DFT results

Pb3WO5BrCl in Cmcm, -1% biaxial strain in the (010) plane
functional: DFT-r2SCAN
lattice parameter along the a axis: 5.594 Å
unit-cell parameter b: 13.48 Å
lattice parameter c: 11.08 Å
crystal density: 7.956 g/cm^3
average nearest-neighbor distance: 2.239 Å
shortest Br–neighbor distance in the first coordination shell: 3.094 Å

monoclinic NiCoGeSi in P21, ε_[100] = +2.4%, uniaxial
functional: DFT-PBE
lattice parameter along the a axis: 4.671 Å
unit-cell parameter b: 4.552 Å
lattice parameter c: 4.542 Å
crystal density: 7.511 g/cm^3
average nearest-neighbor distance: 2.355 Å
shortest Co–neighbor distance in the first coordination shell: 2.315 Å

monoclinic Pd2IrTiSi4 in Pm, (001) plane strained biaxially by -1%
functional: DFT-PBEsol
lattice parameter along the a axis: 5.139 Å
unit-cell parameter b: 3.834 Å
lattice parameter c: 6.211 Å
crystal density: 8.392 g/cm^3
average nearest-neighbor distance: 2.451 Å
shortest Ti–neighbor distance in the first coordination shell: 2.484 Å

orthorhombic PdFe2MnB2 in Cmm2, (100) plane strained biaxially by +2%
functional: DFT-PBEsol
lattice parameter along the a axis: 4.231 Å
unit-cell parameter b: 7.495 Å
lattice parameter c: 7.335 Å
crystal density: 8.415 g/cm^3
average nearest-neighbor distance: 2.185 Å
shortest Fe–neighbor distance in the first coordination shell: 2.114 Å

rhombohedral Al2Ta5C3 in R-3m, (0001) plane strained biaxially by +2%
functional: DFT-PBE
lattice parameter along the a axis: 3.162 Å
lattice parameter c: 49.09 Å
crystal density: 11.66 g/cm^3
average nearest-neighbor distance: 2.338 Å
shortest Ta–neighbor distance in the first coordination shell: 2.197 Å
longest Ta bond length in the first coordination shell: 2.243 Å

tetragonal SmGdB12 in P4/mmm
functional: PBE+U
lattice parameter along the a axis: 5.818 Å
lattice parameter c: 4.114 Å

tetragonal NbTiO4 in I-4m2, 5 GPa
functional: DFT-PBEsol
lattice parameter along the a axis: 3.907 Å
lattice parameter c: 9.116 Å
crystal density: 4.886 g/cm^3
average nearest-neighbor distance: 1.973 Å
shortest O–neighbor distance in the first coordination shell: 1.972 Å
longest O bond length in the first coordination shell: 2.008 Å

hexagonal PbMgNa2 in P63/mmc
functional: DFT-r2SCAN
lattice parameter along the a axis: 5.087 Å
lattice parameter c: 10.10 Å
crystal density: 4.071 g/cm^3
average nearest-neighbor distance: 3.131 Å
observed: a = 5.11 Å (single crystal, 293 K, single-crystal X-ray diffraction)

rhombohedral SnPbS2 in R-3m
functional: DFT-PBE
lattice parameter along the a axis: 4.185 Å
lattice parameter c: 20.51 Å
crystal density: 6.247 g/cm^3
average nearest-neighbor distance: 2.943 Å
observed: SnPbS2 (teallite, GeS type, Pnma): density 6.501 g/cm³ (298 K, X-ray diffraction)

trigonal HfSSe in P3m1, 50% unlike-species pairs, P3m1 ordering
functional: PBE+D3(BJ)
lattice parameter along the a axis: 3.659 Å
lattice parameter c: 23.69 Å
crystal density: 7.004 g/cm^3
average nearest-neighbor distance: 2.579 Å

SiGe in R-3m
functional: DFT-PBE
lattice parameter along the a axis: 3.961 Å
lattice parameter c: 19.43 Å
crystal density: 3.801 g/cm^3
average nearest-neighbor distance: 2.416 Å

Cu2GaAlSe4 in I-4
functional: DFT-PBEsol
lattice parameter along the a axis: 5.569 Å
lattice parameter c: 11.05 Å
crystal density: 5.227 g/cm^3
average nearest-neighbor distance: 2.397 Å
shortest Cu–neighbor distance in the first coordination shell: 2.389 Å
longest Cu bond length in the first coordination shell: 2.390 Å